Calculations on ordered Ge0.125Si0.875 (P-43m) with r2SCAN+rVV10 yield a crystal density of 2.75 g/cm^3, a decomposition energy ΔE_d (compound minus competing phases) of 4 meV per atom and a cohesive energy per atom of 4.72 eV atom⁻¹.
With r2SCAN, we obtain for Ca3IrO6 (R-3) a G-modulus of 48 GPa and an E of 125 GPa.
Calculations on BiScS3 (R3c) with r2SCAN yield a G-modulus of 26 GPa and an E of 69 GPa.
In experiments on Ba3Sn2P4 (P21/c), the volume is 30.63 Å³/atom (diffraction). With r2SCAN+rVV10, we obtain for Ba3Sn2P4 (P21/c) a volume of 31 Å³/atom.
With r2SCAN, we obtain for AlTi4N3 (P6_3/mmc) an rms group velocity of electrons at the Fermi energy of 3.00 10⁵ m/s, an ω_p (E ∥ a) of 1.67 eV, a plasma frequency along the b axis of 1.67 eV and a plasma frequency for light polarized along c of 1.79 eV.
Experimentally, Y3GaO6 (Cmc21) has a band gap of 5.49 eV (powder, UV-visible absorption). With HSE06, we obtain for Y3GaO6 (Cmc2_1) a computed minimum vertical gap between the valence and conduction bands of 5.57 eV.
Calculations on NiRhBe2 (Fm-3m) with r2SCAN yield a ρ(300 K) for 8 nm × 8 nm wire (r2SCAN, SOC-corrected where applicable) of 15.8 μΩ cm, a Drude scattering time τ at 300 K of 29.1 fs, a r2SCAN Ziman electron-phonon resistivity at 77 K, SOC-corrected where applicable of 0.38 μΩ cm, a r2SCAN plasma frequency of 6.65 eV, a temperature coefficient of the phonon-limited resistivity at 300 K (r2SCAN, with any spin-orbit correction) of 0.424 % per K and a maximum-to-minimum directional resistivity ratio from r2SCAN with any spin-orbit coupling correction of 1.00.
In experiments on NaGeTaO5 (C2/c), the volume is 12.75 Å³/atom (diffraction). Calculations on NaGeTaO5 (C2/c) with r2SCAN+rVV10 yield a volume of 13 Å³/atom.
With r2SCAN, we obtain for LiMn2Al8 (Cm) a volume of 15 Å³/atom.
With HSE06, we obtain for BaAgP (P6_3/mmc) a computed minimum vertical gap between the valence and conduction bands of 1.18 eV.
With HSE06, we obtain for MgZnSi2Sb4 (I-4) a volume of 29 Å³/atom.
Calculations on Ag2HgSiTe3Se (Cm) with G0W0 with spin-orbit coupling yield a computed VBM–CBM gap of 0.9 eV.
Calculations on LiTbSb2 (P4/nmm) with Meep, on r2SCAN yield a dense-line contrast of the mask of 92.4 % and a reticle-induced offset in best focus between two pitches of 10.9 nm.
Calculations on Mn2Ir (Cmmm) with r2SCAN, by a search for non-collinear orders yield a total magnetization from a noncollinear calculation of 0.26 μB per formula unit.
With DD-r2SCANH with spin-orbit coupling, we obtain for Ta2AsS10 (P21212) a computed VBM–CBM gap of 2.0 eV.
With r2SCAN, we obtain for HfPd (Cmcm) a crystal density of 12.80 g/cm^3, a decomposition energy ΔE_d (compound minus competing phases) of -8 meV per atom, a cohesive energy per atom of 5.92 eV atom⁻¹ and an electronic density of states at the Fermi level N(E_F) of 0.57 per eV per atom.